Q: What does PET-OMAD-S (machine-learned potential) give for Ta3WO8 (C2/m, monoclinic)?
A: The volume is 11 Å³/atom.

Q: What does MACE-MPA-0 (machine-learned potential) give for Ti3ZrO8 (P-42m)?
A: The volume is 11 Å³/atom.

Task: estimate the PBE result for InGaAl2As2Sb2 (Fmm2, orthorhombic).
Answer: volume 28 Å³/atom

Q: What does PBEsol give for AuAg3 (Pmmn)?
A: The volume is 17 Å³/atom.

Task: estimate the rigid-ion Morse (force field) result for SnGeO4 (F222, orthorhombic).
Answer: volume 12 Å³/atom

Q: What does PET-MAD-S 1.6 (machine-learned potential) give for GeSi5 (I-4m2, tetragonal)?
A: The volume is 21 Å³/atom.

Q: What does GFN1-xTB (tight binding) give for GaAlP2 (Pmc2_1, orthorhombic)?
A: The volume is 22 Å³/atom.

Q: What does PBE give for A15 trichromium silicide?
A: The volume is 11 Å³/atom.
Experiment gives it a volume of 11.81 Å³/atom (diffraction).

Task: estimate the PBE result for silicon-III.
Answer: volume 18 Å³/atom
When it is measured, the volume is 18.26 Å³/atom (diffraction).

Q: What does LDA give for SiC3 (Fmm2)?
A: The volume is 8 Å³/atom.

Task: estimate the PBEsol result for KAgNa2Ti2O6 (C2, monoclinic).
Answer: volume 14 Å³/atom

Task: estimate the LDA result for chalcopyrite cadmium germanium phosphide.
Answer: volume 22 Å³/atom
Experimentally, it has a volume of 22.15 Å³/atom (diffraction).

Task: estimate the SevenNet-l3i5 (machine-learned potential) result for zirconium germanate (I4_1/a, tetragonal).
Answer: volume 11 Å³/atom
In the lab, it shows a volume of 10.41 Å³/atom (diffraction).

Q: What does r²SCAN give for SnSi2CGe2 (Cm, monoclinic)?
A: The volume is 19 Å³/atom.

Task: estimate the PET-OMAD-S (machine-learned potential) result for Tl3Pb (P6_3/mmc, hexagonal).
Answer: volume 29 Å³/atom

Q: What does SevenNet-0 (machine-learned potential) give for SnGeSi2O8 (C2, monoclinic)?
A: The volume is 16 Å³/atom.